DFT results

According to r2SCAN meta-GGA, Mn3Zn11 (No. 71) has a ΔH_f of -0.03 eV atom⁻¹.
At the r2SCAN+rVV10 level, Al2Se4V (No. 164) shows a ΔH_f of -1.01 eV atom⁻¹.
At the DFT (PBEsol) level, O7Sr3Ta2 (No. 139) shows a ΔH_f of -2.93 eV atom⁻¹.
According to r2SCAN+U, Gd2Mo3O12 (C2/c) has a ΔH_f of -2.60 eV atom⁻¹.
At the r2SCAN meta-GGA level, CLi2N2 (No. 139) shows a ΔH_f of -0.77 eV atom⁻¹.
At the r2SCAN meta-GGA level, Al2O6Sr3 (No. 139) shows a ΔH_f of -3.17 eV atom⁻¹. Experimentally, Al2O6Sr3 (Pa-3) has a formation enthalpy of -3544.7 kJ/mol (298 K).
According to r2SCAN meta-GGA, Nb7Ru6B8 (P6/m) has a ΔH_f of -0.67 eV atom⁻¹.
According to r2SCAN meta-GGA, LuO6SbSn (No. 149) has a ΔH_f of -2.33 eV atom⁻¹.
At the r2SCAN meta-GGA level, AsBeLiO4 (No. 82) shows a ΔH_f of -2.12 eV atom⁻¹.
At the r2SCAN+rVV10 level, InMo3Te3 (P63/m) shows a ΔH_f of -0.28 eV atom⁻¹.
At the r2SCAN meta-GGA level, SC16 AsGa shows a ΔH_f of -0.29 eV atom⁻¹. Experiment gives AsGa (F-43m) a formation enthalpy of -87.7 kJ/mol (298 K, tin solution calorimetry).
At the r2SCAN meta-GGA level, Fe8Co (I4/mmm) shows a ΔH_f of -0.06 eV atom⁻¹.